Simulation summary

r2SCAN predicts that MgHg4O5 (I4/m) has an average volume per atom of 13.7 Å3/atom.
OFR2 gives monoclinic Nb5W (C2/m, No. 12) an average volume per atom of 17.3 Å3/atom.
r2SCAN gives trigonal C4Si2TaW (P3m1, No. 156) an average volume per atom of 11.8 Å3/atom.
MACE-MPA-0 (machine-learned potential) predicts that L10 CoPt (P4/mmm, No. 123) (under uniaxial strain of +1.2% in the [110] direction) has an average volume per atom of 13.6 Å3/atom. Measurements on unstrained CoPt (P4/mmm) find a volume of 13.34 Å³/atom (diffraction).
optB88-vdW predicts that orthorhombic La2Si (Cmcm, No. 63) has an average volume per atom of 31.2 Å3/atom.
PBEsol gives orthorhombic CGe3Pb2Sn2 (Pmm2, No. 25) an average volume per atom of 26.4 Å3/atom.
HISS gives Al5N2P3 (R3m) (-0.8% uniaxial strain along [11-20]) an average volume per atom of 15.8 Å3/atom.
PBEsol gives LiBa2CuP2 (P-6m2) an average volume per atom of 23.4 Å3/atom.
PBEsol gives Hf2MnRu (Fm-3m) an average volume per atom of 15.9 Å3/atom.
HSE06 predicts that rhombohedral Ba2BiO6Os (R-3, No. 148) (at 6 GPa) (remark: not the ground state) has an average volume per atom of 14.7 Å3/atom.
PET-OMAD-S (machine-learned potential) predicts that trigonal In3Na3S5Se (P31m, No. 157) (at 2 GPa) has an average volume per atom of 20.6 Å3/atom.
revTPSS predicts that hexagonal Al6Sc2Zr (P6/mmm, No. 191) has an average volume per atom of 17.9 Å3/atom.